compound  symmetry  case  functional  result  measured
AlGaO3  R3c  neutral Al vacancy defect (Vac(Al)), supercell of 40 atoms  PBE+D3(BJ)  calculated widest gap in the density of states around E_F 3.304 eV; calculated E_gap (HOMO-LUMO) 0.000 eV  AlGaO3 (alloy, R-3c): band gap = 6.45 eV (film, XPS energy-loss onset)
MgZnO2  Pmc2_1  Mg-site Ag (Ag(Mg)), 1 in every 8 substituted  HSEsol  calculated widest gap in the density of states around E_F 1.801 eV; calculated E_gap (HOMO-LUMO) 1.214 eV; total spin magnetic moment of the cell 1 μ_B; maximum local spin moment 0.385 μ_B  Mg0.5Zn0.5O (alloy): band gap = 4.5 eV (film, metastable solid solution)